Computed values

We ran r2SCAN on Sc₄Ir₇Ge₆ (Im3̄m) and found that its energy release (−ΔE) on reactive uptake of N₂ is 2.86 eV per molecule and its first-step N₂ uptake by mass is 2.8 %.
We ran r2SCAN on Ti₆MnRu₅ (Immm) and found that its formation energy per atom is -0.73 eV atom⁻¹.
We ran PBEsol on the Ti₃GeN₂ (101̄0) surface (P6₃/mmc) and found that its surface energy is 1.71 J m-2.
We ran r2SCAN on MoAlGe (P3₂12) and found that its atomic volume is 14.9 Å³ per atom.
When Pd₅TlAs (P4/mmm) is calculated with PBEsol, the net magnetic moment μ is 0.00 μ_B/atom.
When V2OF8 (P2/c) is calculated with r2SCAN+U, the formation energy per atom is -2.73 eV atom⁻¹.
When the D022 VPt₃ (1 1 2) surface (I4/mmm) is calculated with r2SCAN, the surface energy is 1.90 J m-2.
We ran r2SCAN+rVV10 on InGeSe3 (R-3) and found that its bulk modulus B is 32 GPa.
When CaH4As2O8 (P-1) is calculated with r2SCAN, the atomic volume is 10.9 Å³ per atom. As measured, CaH4As2O8 (P-1) has a volume of 10.99 Å³/atom (diffraction).
When BaCr2O4 (Pmmn) is calculated with HSE06, the theoretical minimum direct band gap is 4.11 eV, the ρ_calc is 5.42 g cm⁻³ and the decomposition energy ΔE_d (compound minus competing phases) is -82 meV atom⁻¹. When BaCr2O4 (orthorhombic) is measured, the density is 4.9 g/cm³.
When Ag₃SbO₄ (C222₁) is calculated with r2SCAN+rVV10, the atomic volume is 13.6 Å³ per atom.
We ran r2SCAN on MgCoGa (P4₁22) and found that its theoretical band-gap energy is 0.00 eV.
We ran diffusion Monte Carlo on cohesion (with LDA's fixed nodes) on Sr₃CaO₄ (Pm3̄m) and found that its E_coh (DMC) is 5.20 eV atom⁻¹.
When anti-Ruddlesden-Popper Ba₄Sb₂O is calculated with r2SCAN, the ρ_calc is 5.26 g cm⁻³, the decomposition energy ΔE_d (compound minus competing phases) is -56 meV atom⁻¹ and the cohesive energy is 4.08 eV atom⁻¹.
When Sc6MnSb2 (P-62m) is calculated with r2SCAN, the ρ_calc is 4.59 g cm⁻³, the decomposition energy ΔE_d (compound minus competing phases) is -22 meV atom⁻¹, the cohesive energy is 4.25 eV atom⁻¹ and the density of states at the Fermi level is 0.47 per eV per atom.
When Ba2O(SO4) (C2/m) is calculated with diffusion Monte Carlo on cohesion (with LDA's fixed nodes), the E_coh (DMC) is 5.03 eV atom⁻¹.
When Sr3Al2O6 (I4/mmm) is calculated with r2SCAN+rVV10, the atomic volume is 12.8 Å³ per atom.
When W5Mn4Ru (P4/mmm) is calculated with r2SCAN, the atomic volume is 14.2 Å³ per atom.
When the Ca₄Ni₃C₅ (1 0 0) surface (C2/m) (spin-unpolarized) is calculated with r2SCAN, the work function is 2.57 eV.
We ran HSE06 on trigonal YOF and found that its theoretical minimum direct band gap is 6.64 eV and its theoretical E_gap with SO coupling is 6.64 eV. Experiment gives it a band gap of 7.2 eV (powder).
We ran r2SCAN on Be₂PN₃ (Cmc2₁) and found that its modulus of rigidity is 195 GPa and its tensile modulus is 456 GPa.
We ran r2SCAN+U+rVV10 on Sr2CuTeO6 (I4/m) and found that its largest atomic magnetic moment is 0.73 μB, its magnetization is 0.00 T and its ferromagnetic stabilization energy relative to the lowest competing magnetic order is -4 meV per magnetic atom. When it is measured, the ordered moment is 0.69 μB (for Cu, at 1.5 K, by neutron diffraction).
When Gd₃YO₆ (Ia3̄) is calculated with HSE06, the largest atomic magnetic moment is 6.87 μB, the magnetization is 0.00 T and the ferromagnetic stabilization energy relative to the lowest competing magnetic order is -3 meV per magnetic atom.
When the (10-10) surface of Zr5AgSn3 (P63/mcm) is calculated with r2SCAN, the work function is 4.19 eV.
We ran PBEsol+DMFT at 600 K, paramagnetic on K2NiF4-type Ba₂RuO₄ and found that its ratio of the DMFT effective mass to the band mass is 2.60, its DMFT Sommerfeld coefficient per mole of formula units is 25.2 mJ/(mol K²), its DMFT instantaneous local magnetic moment is 1.858 μB, its DMFT persistent local moment is 1.22 μB and its PM-state E_gap (DMFT) is 0.0 eV.
When Fe₈Al (R3̄) is calculated with r2SCAN, the modulus of rigidity is 77 GPa and the tensile modulus is 201 GPa.
When Fe2CoB2 (P4/mbm) is calculated with r2SCAN with spin-orbit coupling, self-consistent, the magnetic anisotropy energy density K calculated self-consistently with r²SCAN is 1.00 MJ/m³.
When AgCuHgSiS₄ (I4̄) is calculated with HSE06, the theoretical minimum direct band gap is 1.46 eV.
When B2 ThSb is calculated with r2SCAN, the theoretical band-gap energy is 0.00 eV.
We ran r2SCAN on the (011) surface of brownmillerite Sr2In2O5 (Ima2) and found that its surface energy is 1.19 J m-2.
When Ca₄AuGa₃ (Pmm2) is calculated with ab initio molecular dynamics (r2SCAN, at a learned potential's melting point), the AIMD crystal volume at the calculated melting temperature is 27.03 Å³ per atom.
We ran HSE06 on RbKS (Pnma) and found that its theoretical minimum direct band gap is 3.41 eV and its theoretical E_gap with SO coupling is 3.41 eV.